Calculated properties

## CaC2-type YC₂, under biaxial strain of +2% in the (001) plane, other dimensions fixed
HSE06 hybrid DFT results
remark: without LO-TO splitting
highest zone-center phonon frequency: 1722 cm-1

## Ba2MgO2I2 in I4/mmm
DFT (PBEsol) results
remark: without LO-TO splitting
highest zone-center phonon frequency: 387 cm-1

## SnTi₂C in R3m
HSE06 hybrid DFT results
remark: without LO-TO splitting
highest zone-center phonon frequency: 627 cm-1

## PdSe₂F in C222₁, +3% [100] uniaxial strain, lateral dimensions fixed
MACE-MPA-0 (machine-learned potential) results
remark: without LO-TO splitting
highest zone-center phonon frequency: 290 cm-1

## Ta4Au in Fmmm, -1% biaxial strain in the (010) plane
r2SCAN meta-GGA results
remark: without LO-TO splitting
highest zone-center phonon frequency: 170 cm-1

## Hg₂Li₂PSb in R3m, -1.5% [11̄00] uniaxial strain, lateral dimensions fixed
r2SCAN meta-GGA results
remark: without LO-TO splitting
highest zone-center phonon frequency: 299 cm-1

## Zn₃Cd₃S₂Se₄ in P3m1, uniaxial [11̄00] strain of +1.6%
DFT (PBEsol) results
remark: without LO-TO splitting
highest zone-center phonon frequency: 315 cm-1

## ZrYBa₂O₆ in C2/m, biaxially strained by -1.2% in the (001) plane
r2SCAN meta-GGA results
remark: without LO-TO splitting
highest zone-center phonon frequency: 731 cm-1

## Ru₃NbTaZr in P4mm
DFT (PBEsol) results
remark: without LO-TO splitting
highest zone-center phonon frequency: 219 cm-1

## ZrK₂TeO₆ in Fm3̄m
DFT (PBEsol) results
remark: without LO-TO splitting
highest zone-center phonon frequency: 823 cm-1

## ilmenite-type MnNaCl₃, biaxially strained by +3% in the (112̄0) plane
DFT (PBEsol) results
remark: without LO-TO splitting
highest zone-center phonon frequency: 238 cm-1

## SnSi₅C₆ in P3m1
GFN1-xTB (tight binding) results
remark: without LO-TO splitting
highest zone-center phonon frequency: 866 cm-1

## TiZrPb₂O₆ in Cm
r2SCAN meta-GGA results
remark: without LO-TO splitting
highest zone-center phonon frequency: 718 cm-1

## SnCdCu₂S₂Se₂ in C2
SOGGA results
remark: without LO-TO splitting
highest zone-center phonon frequency: 324 cm-1

## AlSe in R3̄m, in the AlTe lattice
vdW-DF2 results
remark: without LO-TO splitting
highest zone-center phonon frequency: 394 cm-1

## Al₃AgTi₂ in R3̄m
r2SCAN meta-GGA results
remark: without LO-TO splitting
highest zone-center phonon frequency: 515 cm-1

## Ag₂Pt₃Ba in P6/mmm
MACE-MPA-0 (machine-learned potential) results
remark: without LO-TO splitting
highest zone-center phonon frequency: 180 cm-1

## W₃TaHf₄Si₄ in I4̄2m, biaxially strained by -0.75% in the (001) plane
MACE-MPA-0 (machine-learned potential) results
remark: without LO-TO splitting
highest zone-center phonon frequency: 351 cm-1

## NaLiSn2I6 in R3
r2SCAN meta-GGA results
remark: without LO-TO splitting
highest zone-center phonon frequency: 177 cm-1

## In2Ga2BAs5 in I-4m2, +4.5% uniaxial strain along [110], other dimensions held
PET-OMAD-S (machine-learned potential) results
remark: without LO-TO splitting
highest zone-center phonon frequency: 502 cm-1

## 4H-Ag in P63/mmc, +1% biaxial strain in the (0001) plane
PET-OMAD-S (machine-learned potential) results
remark: without LO-TO splitting
highest zone-center phonon frequency: 176 cm-1

## GaCo₃Mg₂ in R3̄m, biaxially strained by -2% in the (0001) plane
r2SCAN meta-GGA results
remark: without LO-TO splitting
highest zone-center phonon frequency: 358 cm-1

## Sn₂As₂Te₅ in P3̄m1, biaxially strained by -2% in the (0001) plane
rVV10 results
remark: without LO-TO splitting
highest zone-center phonon frequency: 172 cm-1

## AlNaH₄ in Cmcm
r²SCAN+D3(BJ) results
remark: without LO-TO splitting
highest zone-center phonon frequency: 1891 cm-1
measured: AlNaH4 (I41/a): highest zone-centre phonon = 1762 cm⁻¹ (Raman)